DFT results

| Formula | Symmetry | System | experiment | Method | Volume per atom [Å^3/atom] |
|---|---|---|---|---|---|
| GaAgGeSe4 | I-4 | - | - | ωB97X | 26.2 |
| α-ZrSi | Pnma | - | volume = 17.41 Å³/atom (diffraction) | DFT-PBEsol | 17.3 |
| CoW | P4/mmm | - | - | PET-OMat-S (machine-learned potential) | 13.2 |
| CoScHf | Ima2 | - | - | SCAN+rVV10 | 17.5 |
| AlLiSe2 | I-42d | - | - | DFT (r2SCAN) | 23.2 |
| HfBa2Se4 | I4/mmm | - | - | WC | 30.3 |
| HgBe3S2Se2 | Pmm2 | - | - | DFT-PBEsol | 17.9 |
| Zn2BeMgS4 | R3m | - | - | PET-OMAD-S (machine-learned potential) | 18.7 |
| LaTaSbO | P4/nmm | - | - | WC | 20.9 |
| Rh4YLa3 | Cm | - | - | DFT (r2SCAN) | 22.9 |
| YPdCdGe2 | I-4m2 | - | - | BEEF-vdW | 20.2 |
| vacancy-ordered double perovskite SnCs2Cl6 | Fm-3m | - | volume = 30.78 Å³/atom (diffraction) | DFT (r2SCAN) | 31.8 |
| Au3Pt | Pmm2 | - | - | HSE12s | 16.9 |
| B2PSb | R3m | - | - | DFT (r2SCAN) | 14.8 |
| Ti4C5 | I4/m | - | - | PET-OMat-S (machine-learned potential) | 11.3 |
| TlRbI2O6 | Pm | - | - | MS0 | 18.8 |
| ordered In0.25Ga0.75N | Amm2 | - | - | PET-OMAD-S (machine-learned potential) | 12.4 |
| CdBaO2 | P3121 | - | CdBaO2 (Pnma): volume = 16.86 Å³/atom (diffraction) | DFT (r2SCAN) | 19.6 |
| ordered Sc0.5Al0.5N | P-4m2 | biaxial ε_∥ = +2%, (110) plane | - | DFT (r2SCAN) | 12.5 |
| PdBaSi3 | I4mm | - | - | optB88-vdW | 20.7 |
| Sc3Sb2Se | Immm | - | - | r2SCAN-L | 23.7 |
| ordered NaCl0.5Br0.5 | R-3m | - | - | BEEF-vdW | 25.4 |
| ordered Zn0.5Cd0.5P2 | Pc | - | - | vdW-DF-C09 | 21.2 |
| ScCuS2 | R-3m | - | ScCuS2 (P3m1): volume = 18.40 Å³/atom (diffraction) | DFT (LDA) | 20.4 |